DFT results

Compound; Space group; Case; Method; Remark; Result; expt.
CoNiTe2; P-3m1; +1% uniaxial deformation along [0001]; SevenNet-l3i5 (machine-learned potential); -; "elastic strain energy 0.790 meV/atom; applied uniaxial stress (σ > 0 for tension) 1.404 GPa"; -
NaYMnO4; Pbcm; -; PBE+U; -; V/N 12.2 Å3/atom; -
TaNbW2S4Se4; P-6m2; +1.6% biaxial strain in the (0001) plane; PBE+D3(BJ); -; lowest q = 0 optical phonon frequency ν_opt (minus sign if imaginary) 14.49 1/cm; -
AgAuBr2; P3m1; at 1 GPa; PBE+D3(BJ); -; (V − V0)/V0 -3.900 %; -
ThCr2Si2-type BaPd2As2; -; using the BaNi2As2 cell parameters; GGA-PBE; -; "mean nearest-neighbour distance 2.670 Å; average Pd-site bond length (4 nearest neighbors) 2.506 Å"; -
beta-germanium nitride; -; (0001) biaxial strain, ε = -3%; GGA-PBEsol; -; V/N 12.0 Å3/atom; -
GeSn5N8; F-43m; +1.5% uniaxial strain along [001]; PET-OMat-S (machine-learned potential); -; V/N 13.1 Å3/atom; -
MoSe2; -; sheet, +1.5% biaxial strain in its plane; GGA-PBEsol; without LO-TO splitting; highest-frequency Γ mode without LO–TO splitting 352 1/cm; -
gallium nitride; Fmm2; -; rev-vdW-DF2; without LO-TO splitting; highest-frequency Γ mode without LO–TO splitting 714 1/cm; GaN (F-43m): highest zone-centre phonon = 552 cm⁻¹
B6O; R-3m; -4.5% uniaxial strain along [0001]; GGA-PBEsol; -; electron effective mass m* 0.34 m₀; -
Pd3Li; Pm-3m; -; GGA-PBE; -; lowest q = 0 optical phonon frequency ν_opt (minus sign if imaginary) 133.9 1/cm; -
MgCd2Zn2Te5; Imm2; (001) biaxial strain, ε = -2%; GGA-PBEsol; -; "hole conductivity effective mass (directional harmonic mean) 0.206 m₀; elastic strain energy 4.089 meV/atom; direction-averaged in-plane stress σip (positive for tension) -1.016 GPa"; -